1. rocksaline MgMoN2, [11-20] axis strained uniaxially by +0.8%: DD-r2SCANH calculated band gap 1.19 eV
2. SrScAgTe3 [Cmcm, orthorhombic]: r2SCAN+D3(BJ) calculated band gap 0.72 eV
3. BaAsF [Cmcm], +1% biaxial strain in the (001) plane: PBEsol calculated band gap 0.00 eV
4. Ta5Cr [P-3m1, trigonal]: PBEsol calculated band gap 0.00 eV
5. MgTi2Pd3 [P4/mmm, tetragonal]: LDA+SOC calculated band gap 0.00 eV
6. LiAgMgSiSe3Te [P1, triclinic]: HISS+SOC calculated band gap 2.60 eV
7. AlBAsSb [Pmm2, orthorhombic], [001] axis strained uniaxially by +3%: HSE06 calculated band gap 0.00 eV
8. Al4NPSb2 [Pm]: rSCAN calculated band gap 0.00 eV
9. Nb3IrPt2 [P4/mmm, tetragonal]: SCAN calculated band gap 0.00 eV
10. BaMg2P2 [I4/mmm]: r²SCAN calculated band gap 1.06 eV
11. Rb2KTcO4 [I-4, tetragonal], P = 7.5 GPa: HSE06 calculated band gap 2.44 eV
12. Rb3Ag3Sb2 [R-3m, rhombohedral], in the Cs3Ag3Sb2 lattice: HSE06 calculated band gap 1.82 eV
13. Ga2Se3 [R-3c, rhombohedral]: TM calculated band gap 0.00 eV [lab value: Ga2Se3 (phase not stated): band gap 1.9 eV]
14. LaCuAlGa2 [Fmm2, orthorhombic]: HSE06 calculated band gap 0.00 eV
15. B2 TiCo: HSE06 calculated band gap 0.00 eV [lab value: band gap 0 eV (a metal, no gap)]
16. CuInSSe [I212121, orthorhombic]: TASK calculated band gap 0.66 eV [lab value: CuInSSe (I-42d): band gap 1.25 eV (powder, diffuse reflectance)]